Calculated properties

- tetragonal TaPd$_6$Ga (space group P4/mmm, #123): DFT-r2SCAN bulk modulus B$_0$ 196 GPa
- tetragonal CdZnSe$_2$ (space group I-42d, #122): GW (G₀W₀@r²SCAN) calculated E$_{gap}$ 2.1 eV [observed: CdZnSe2 (alloy, F-43m): band gap 2.1 eV (experimental value quoted from Adachi's 2009 compilation)]
- tetragonal BaMn$_2$AsP (space group I4mm, #107): DFT-r2SCAN Pugh ratio (K/G) 1.60, v$_l$ 4.28 km/s, v$_t$ 2.50 km/s, mean sound velocity v$_m$ 2.77 km/s, Debye characteristic temperature 293 K, minimal lattice thermal conductivity (k$_{min}$) 0.65 W/(m·K)
- rhombohedral Y$_6$NbO$_{12}$ (space group R-3, #148): DFT-r2SCAN n(Y 4d) per atom summed over filled states 1.2, yttrium 4d band centre (filled states only, valence band top at zero) -2.23 eV, n(Nb 4d) per atom summed over filled states 2.5, niobium 4d band centre (filled states only, valence band top at zero) -3.48 eV, n(O 2p) per atom summed over filled states 4.9, oxygen 2p band centre (filled states only, valence band top at zero) -1.69 eV